First-principles data

Mn<sub>2</sub>RbS<sub>2</sub> (I4/mmm)
functional: PBE
largest atomic magnetic moment: 3.03 μB
saturation magnetization: 0.00 T
magnetic energy difference ΔE = E<sub>other</sub> − E<sub>FM</sub> (lowest-energy other order): -253 meV per magnetic atom

AlGaTe<sub>4</sub>Zn<sub>2</sub> (Ama2)
functional: r²SCAN
net spin moment: 0.00 μB/atom

NaO<sub>6</sub>W<sub>2</sub> (P-4m2)
functional: r²SCAN
volume per atom: 15.1 Å^3/atom

Ba3Bi2Si3O12 (P21/m)
functional: HSEsol
calculated electronic band gap: 4.23 eV

KBa2BrO6 (Fm-3m)
functional: r²SCAN
volume per atom: 15.0 Å^3/atom

As<sub>2</sub>Ba<sub>2</sub>Cd (Ibam)
functional: r2SCAN+rVV10
net spin moment: 0.00 μB/atom

LuF3 (Pnma)
functional: r2SCAN+D4
volume per atom: 12.0 Å^3/atom

LaMnOP (P4/nmm)
functional: HSE06
calculated direct band gap: 1.86 eV
ρ: 5.38 g cm⁻³
experiment: band gap 1.0 eV (295 K, infrared transmission)

K3Au5Tl (Imma)
functional: PBE
net spin moment: 0.00 μB/atom

Ca3Al6(BO3)8 (R3)
functional: r²SCAN
ρ: 2.24 g cm⁻³
E<sub>hull</sub> (compound itself excluded from the hull): 110 meV atom⁻¹
cohesive energy: 6.48 eV atom⁻¹

HMnO<sub>2</sub> (P2<sub>1</sub>), transition: Curie
functional: r2SCAN+U fit to orders
Weiss temperature θ from a fit to spin-configuration energies: 162 K
magnon band width W<sub>mag</sub> (fit to spin configurations): 37 meV
magnon stiffness by total-energy mapping analysis: 39 meV Å²

Cl<sub>2</sub>O<sub>4</sub>PaU (Cm)
functional: r2SCAN+rVV10
ρ: 6.49 g cm⁻³
E<sub>hull</sub> (compound itself excluded from the hull): 1 meV atom⁻¹
cohesive energy: 6.61 eV atom⁻¹

Ag<sub>3</sub>K<sub>3</sub>P<sub>2</sub> (R-3m)
functional: HSE06
calculated electronic band gap: 1.80 eV

BaCl<sub>4</sub>Cs<sub>2</sub> (Pnma)
functional: r2SCAN+rVV10
ρ: 3.41 g cm⁻³
E<sub>hull</sub> (compound itself excluded from the hull): 90 meV atom⁻¹
cohesive energy: 3.84 eV atom⁻¹
experiment: BaCl4Cs2 (I-43d): density 3.75 g/cm³ (Eu-doped)

Cl<sub>4</sub>CsRe (C2/c)
functional: r2SCAN+rVV10
largest atomic magnetic moment: 2.29 μB
saturation magnetization: 0.00 T
magnetic energy difference ΔE = E<sub>other</sub> − E<sub>FM</sub> (lowest-energy other order): -111.6 meV per magnetic atom

Al<sub>2</sub>BrCl<sub>6</sub>Li (Cc)
functional: TASK
calculated TASK lowest direct band gap minus fundamental band gap: 0.01 eV

Cs<sub>3</sub>O<sub>2</sub>Rb (Pm)
functional: r²SCAN
ρ: 4.54 g cm⁻³
E<sub>hull</sub> (compound itself excluded from the hull): 55 meV atom⁻¹
cohesive energy: 2.46 eV atom⁻¹

CaTa2B6 (P6/mmm)
functional: PBE
E<sub>form</sub>: -0.56 eV atom⁻¹

MgP<sub>4</sub>Si<sub>2</sub>Zn (Pc)
functional: r²SCAN
net spin moment: 0.00 μB/atom

F<sub>5</sub>Mn<sub>2</sub>OTl<sub>2</sub> (I4mm)
functional: r2SCAN+U
remark: the magnetic order is undecided
largest atomic magnetic moment: 3.81 μB
saturation magnetization: 0.73 T
magnetic energy difference ΔE = E<sub>other</sub> − E<sub>FM</sub> (lowest-energy other order): 0.0 meV per magnetic atom

P2ICl7 (Cm)
functional: r2SCAN+D4
calculated electronic band gap: 2.22 eV

Tl3IrF6 (P-3m1)
functional: r²SCAN
volume per atom: 21.6 Å^3/atom

MnO<sub>6</sub>ScSr<sub>2</sub> (Fm-3m)
functional: r²SCAN
ρ: 5.07 g cm⁻³
E<sub>hull</sub> (compound itself excluded from the hull): 42 meV atom⁻¹
cohesive energy: 5.68 eV atom⁻¹
electronic density of states at the Fermi level N(E<sub>F</sub>): 0.57 per eV per atom

YOCl (R-3m)
functional: rev-vdW-DF2
calculated direct band gap: 4.69 eV